compound  space group  case  method  computed band gap Eg [eV]  experimental value
trigonal LaScO3  P3m1, no. 156  -  HSEsol  5.13  LaScO3 (Pnma): band gap = 6.0 eV (onset of optical conductivity)
hexagonal ordered Sn0.5Si0.5C  P6_3mc, no. 186  -  PBEsol0  3.14  -
Cr5Te8  C2/m  -  LDA  0.00  -
cubic HfO2  Fm-3m  -  HSE06@PBE  5.56  HfO2 (phase not stated): band gap = 5.6 eV
2H-SiC  P6_3mc, no. 186  started as wurtzite  LDA  2.20  band gap = 3.2 eV (2H)
alpha-BeO  -  +2% uniaxial strain along [11-20]  GW (G₀W₀@PBE)  10.20  unstrained BeO (wurtzite, P63mc): band gap = 10.5 eV (approximate value)
monoclinic TaNbO5  P2_1/m, no. 11  +2.25% shear strain between [100] and [010]  PBEsol  2.08  -
monoclinic MnFe3Ni4  P2/m, no. 10  +1.5% biaxial strain in the (001) plane, other dimensions held  PBEsol  0.00  -